Computed values

Crystal & Symmetry & Case & lab value & Theory & Remark & Result \\
\hline
Cu3Au-type PtCu$_3$ & - & - & a = 3.682 Å (ordered Cu3Au type) & r²SCAN & - & lattice parameter a 3.688 Å; D$_{calc}$ 12.77 g/cm3; mean nearest-neighbour (NN) spacing 2.608 Å; minimum Pt–neighbor distance d$_{min}$ 2.608 Å \\
CsHgBiBr3Cl3 & P1 & on the lattice of RbHgBiBr3Cl3 & - & PBEsol & - & frequency of the lowest Γ-point optical mode (negative values denote imaginary frequencies) 13.21 1/cm; average electronic part of the relative permittivity 3.644; direction-averaged n(0) 1.909 \\
BaMg$_6$In$_2$ & P4/mmm & - & - & PET-OMat-S (machine-learned potential) & without LO-TO splitting & highest Γ-point phonon frequency 232 1/cm \\
NaAgF$_6$ & R-3 & under uniaxial strain of -1% in the [1-100] direction & - & PBEsol & - & frequency of the lowest Γ-point optical mode (negative values denote imaginary frequencies) 76.29 1/cm; average electronic part of the relative permittivity 2.763; direction-averaged n(0) 1.662 \\
LiSbSe$_2$ & R-3m & - & - & PET-OMat-S (machine-learned potential) & without LO-TO splitting & highest Γ-point phonon frequency 230 1/cm \\
magnesium tetraphosphide & P2$_1$/c & - & - & PBEsol & - & formation energy per atom -0.32 eV atom⁻¹ \\
AgBiSBr$_2$ & Cmcm & - & - & r²SCAN & without LO-TO splitting & highest Γ-point phonon frequency 275 1/cm \\
GaCl$_2$Br & C2/m & at a pressure of 3 GPa & - & r²SCAN+D3(BJ) & - & volume per atom 25.6 A^3/atom \\
4H-silver & - & under uniaxial strain of +2.4% in the [11-20] direction & unstrained Ag (P63/mmc): volume 18.04 Å³/atom (diffraction) & TM & - & volume per atom 16.9 A^3/atom \\
Cs$_2$KRbTe$_2$ & P-4m2 & - & - & evGW@r²SCAN & - & calculated band gap E$_g$ 3.65 eV \\
LiCa2NS & P4/mmm & - & - & PBEsol & - & elastic tensor component C$_{33}$ 129.8 GPa; elastic tensor component C$_{44}$ 37.46 GPa; median energy of optical transitions 4.978 eV; ν$_{VRH}$ 0.199; longitudinal sound velocity v$_l$ (polycrystalline) 7.263 km s⁻¹; transverse elastic wave velocity in the polycrystal 4.452 km s⁻¹ \\
MnZn$_3$Te$_4$ & P-42m & ε$_{biax}$ = -0.8% in the (110) plane & - & HSE06 & - & volume per atom 29.6 A^3/atom \\